First-principles data

compound; space group; functional; net magnetization [μB per atom]; expt.
Ag2AlSnS4; I-4, tetragonal; DFT (r2SCAN); 0.12; -
PdVTe4; Cm, monoclinic; r2SCAN+rVV10; 0.00; -
NaBaCrCl6; P312, trigonal; r2SCAN+U+rVV10; 0.00; -
Y6CuTe2; P-62m, hexagonal; r2SCAN+rVV10; 0.10; -
Ni5P6TeO24; R3; r2SCAN+U; 0.00; -
KPdHfF7; Pnna, orthorhombic; DFT (r2SCAN); 0.00; -
CuSO4·H2O; P-1; r2SCAN+rVV10; 0.00; -
Fe2PtAu; P4/mmm; DFT (r2SCAN); 1.66; -
K2UZrS4; P2/m, monoclinic; DFT (r2SCAN); 0.00; -
K3Cu2InF9; C2/m, monoclinic; r2SCAN+U; 0.07; -
FeCuSb; C2/m, monoclinic; DFT (r2SCAN); 0.00; FeCuSb (P4/nmm): saturation moment per atom 0.5667 μB (polycrystal, 2 K, SQUID magnetometry)
La2AgGa; P4/mmm, tetragonal; DFT (r2SCAN); 0.08; -
Ba3MnSb2O9; P-3m1, trigonal; r2SCAN+U; 0.00; -
Tl2NpPuS4; P2/m, monoclinic; r2SCAN+rVV10; 0.00; -
Co5Al4Si; P4/mmm; DFT (r2SCAN); 0.17; -
BaMg2NiIn; P4/mmm; DFT (r2SCAN); 0.18; -